Calculated properties

When Al3Mn3Li2B16 (P6/mmm, hexagonal) is calculated with r2SCAN, the modulus of rigidity is 134 GPa and the tensile modulus is 319 GPa.
We ran r2SCAN on Co5La6GeC5 (P-1, triclinic) and found that its modulus of rigidity is 29 GPa and its tensile modulus is 79 GPa.
When Ti3Cr2PdGe3 (Amm2) is calculated with r2SCAN, the modulus of rigidity is 67 GPa and the tensile modulus is 170 GPa.
When Ru3MnSi4 (P21, monoclinic) is calculated with r2SCAN, the modulus of rigidity is 106 GPa and the tensile modulus is 271 GPa.
We ran r2SCAN on Ti3Mn5Al (C2/m) and found that its modulus of rigidity is 85 GPa and its tensile modulus is 177 GPa.
When TcHfSb (F-43m, cubic) is calculated with r2SCAN, the modulus of rigidity is 30 GPa and the tensile modulus is 83 GPa.
When IrBiKO6 (P312, trigonal) is calculated with r2SCAN, the modulus of rigidity is 21 GPa and the tensile modulus is 55 GPa.
When ordered Sn0.5Ge0.5Te (Pm, monoclinic) is calculated with r2SCAN+rVV10, the modulus of rigidity is 23 GPa and the tensile modulus is 57 GPa.
When AgTlK4S4 (I222, orthorhombic) is calculated with r2SCAN, the modulus of rigidity is 8 GPa and the tensile modulus is 22 GPa.
When TiO (P-62m, hexagonal) (spin-paired calculation) is calculated with r2SCAN+U, the modulus of rigidity is 139 GPa and the tensile modulus is 346 GPa.
When CuF3 (R-3c) is calculated with r2SCAN+U+rVV10, the modulus of rigidity is 51 GPa and the tensile modulus is 120 GPa.
We ran r2SCAN on mattagamite (CoTe2) and found that its modulus of rigidity is 45 GPa and its tensile modulus is 113 GPa.
We ran r2SCAN+U on InFeCdO4 (Imma, orthorhombic) and found that its modulus of rigidity is 50 GPa and its tensile modulus is 136 GPa.
We ran r2SCAN on Mn5Sn (P-62m) and found that its modulus of rigidity is 51 GPa and its tensile modulus is 125 GPa.
We ran PBEsol on GeV2N4 (Fd-3m, cubic) and found that its modulus of rigidity is 130 GPa and its tensile modulus is 337 GPa.
We ran r2SCAN+rVV10 on Be4As2S (P42/nmc, tetragonal) and found that its modulus of rigidity is 67 GPa and its tensile modulus is 161 GPa.
When Mn2SiO5 (C2/c, monoclinic) is calculated with r2SCAN, the modulus of rigidity is 67 GPa and the tensile modulus is 177 GPa.
When CrB2 (R-3m, rhombohedral) is calculated with r2SCAN, the modulus of rigidity is 251.7 GPa and the tensile modulus is 581 GPa. Measurements on CrB2 (P6/mmm) find a shear modulus of 175 GPa (single crystal, 300 K, rectangular parallelepiped resonance) and a Young's modulus of 540 GPa.
When Au2Bi2YEuCeSrO12 (P1, triclinic) is calculated with r2SCAN, the modulus of rigidity is 37 GPa and the tensile modulus is 98 GPa.
When paramelaconite (Cu4O3) is calculated with r2SCAN+rVV10, the modulus of rigidity is 21.8 GPa and the tensile modulus is 62.2 GPa.
We ran r2SCAN+rVV10 on ZnO (P42/mnm) and found that its modulus of rigidity is 32 GPa and its tensile modulus is 89 GPa. When ZnO (P63mc) is measured, the Young's modulus is 125 GPa (polycrystal, 298 K). When ZnO (wurtzite, P63mc) is measured, the shear modulus is 44 GPa (ceramic).
We ran r2SCAN on Ti2ZnTe4 (Cm, monoclinic) and found that its modulus of rigidity is 22 GPa and its tensile modulus is 54 GPa.
We ran r2SCAN on HfN2 (Pa-3, cubic) and found that its modulus of rigidity is 116 GPa and its tensile modulus is 302 GPa.
We ran r2SCAN on ScK2IO6 (Fm-3m, cubic) and found that its modulus of rigidity is 94 GPa and its tensile modulus is 230 GPa.
When BaBi2O5 (Cmcm) is calculated with r2SCAN, the modulus of rigidity is 26 GPa and the tensile modulus is 73 GPa.
When PdCuO2 (Pmmm, orthorhombic) is calculated with r2SCAN+U, the modulus of rigidity is 26 GPa and the tensile modulus is 73 GPa.
We ran PBEsol on ordered Mg0.25Zn0.75S (C2, monoclinic) and found that its modulus of rigidity is 42 GPa and its tensile modulus is 108 GPa.
We ran r2SCAN+U on CrSi2O5 (C2/m, monoclinic) and found that its modulus of rigidity is 36 GPa and its tensile modulus is 95 GPa.
When LiNO3 (P4332) is calculated with r2SCAN, the modulus of rigidity is 3 GPa and the tensile modulus is 7 GPa.
We ran r2SCAN+U on MoFe2O6 (C2, monoclinic) and found that its modulus of rigidity is 14 GPa and its tensile modulus is 37 GPa.
When cotunnite-type TiO2 (Pnma, orthorhombic) is calculated with r2SCAN, the modulus of rigidity is 59 GPa and the tensile modulus is 159 GPa. Measurements on TiO2 (rutile, P42/mnm) find a shear modulus of 108.1 GPa. Measurements on TiO2 (tetragonal) find a Young's modulus of 283 GPa.
We ran r2SCAN+rVV10 on MgSO3·5H2O (Cm, monoclinic) and found that its modulus of rigidity is 8 GPa and its tensile modulus is 22 GPa.